Calculated properties

Calculations on Cr3Si in Pm-3n with vdW-DF-cx yield a net magnetic moment of 0.00 μB/atom.
With vdW-DF-cx, we obtain for GdMnO3 in Pnma a computed band gap of 0.00 eV. As measured, it has a band gap of 1.2 eV (UV-visible absorption).
Calculations on barium disilicate in Pnma, orthorhombic with PBE0 yield a static dielectric constant of 8.1. In experiments on BaSi2O5 (Pnma), the static permittivity is 6.7 (polycrystal, 92% dense, Hakki-Coleman resonator).
Calculations on kosmochlor (NaCrSi$_{2}$O$_{6}$) with revPBE yield an elastic constant C33 of 257 GPa, an elastic constant C44 of 65.0 GPa and an elastic constant C66 of 85.4 GPa.
Calculations on α-Al2O3 in R-3c with r²SCAN+D3 yield a computed least direct gap of 7.24 eV. In experiments on Al2O3 (R-3c), the band gap is 8.7 eV (α, single crystal).
With revPBE+D3, we obtain for B2 zirconium cobalt a spin moment of Zr of 0.06 μB and a spin moment of Co of 0.97 μB.
With r²SCANh, we obtain for wurtzite CdSe in P63mc a formation energy of -0.81 eV/atom. As measured, it has a formation enthalpy of -144 kJ/mol (at 298 K, from vapour pressures and emf measurements).
Calculations on O12 P3 Rb1 Ti2 in R$\bar{3}$c, rhombohedral with rVV10 yield a volume of 13.5 Å³/atom. When O12 P3 Rb1 Ti2 (R-3c) is measured, the volume is 12.97 Å³/atom (295 K, diffraction).
Calculations on Ru2Si3 in Pbcn with PBEsol yield a formation energy of -0.69 eV/atom.
With HSE06, we obtain for columbite-(Mn) (manganese niobate) a static dielectric constant of 23.3. Experiment gives MnNb2O6 (Pbcn) a static permittivity of 22.4 (ceramic, microwave frequency).
With revPBE, we obtain for filled skutterudite EuOs$_{4}$Sb$_{12}$ a formation energy of -0.12 eV/atom.
Calculations on gadolinium hexaboride in Pm$\bar{3}$m, cubic with vdW-DF3-opt2 yield a volume of 9.8 Å³/atom. Experiment gives it a volume of 9.93 Å³/atom (diffraction).
With r²SCAN0, we obtain for B3 Cd4 O10 Y1 in Cm, monoclinic (structure relaxed at the r²SCAN level) a computed band gap of 4.84 eV.
With HSE06, we obtain for Br5 Pb2 Rb1 in I4/mcm, tetragonal a formation energy of -1.25 eV/atom.
With optB86b-vdW, we obtain for rock-salt RbF in Fm-3m an isotropic shear modulus of 14.8 GPa, an isotropic Young's modulus of 38.0 GPa, an isotropic Poisson's ratio of 0.285, an elastic constant C11 of 65.4 GPa, an elastic constant C12 of 11.5 GPa and an elastic constant C13 of 11.5 GPa. Experimentally, it has a shear modulus of 13 GPa (rocksalt), a Young's modulus of 33.35 GPa (NaCl structure, polycrystal, 298 K, Voigt-Reuss-Hill average of single-crystal constants, from single-crystal elastic constants), a Poisson's ratio of 0.303 (rock salt, single crystal, 300 K, Hill average from single-crystal constants, ultrasonic pulse), a C11 of 57 GPa (rock salt, single crystal) and a C12 of 13.95 GPa (300 K).
Calculations on orthorhombic perovskite terbium orthoferrite with r²SCAN+U (remark: 4f moments left out) yield a spin moment of Fe of 3.94 μB. In the lab, it shows an ordered moment of 4.8 μB (orthorhombic perovskite, for Fe, neutron diffraction).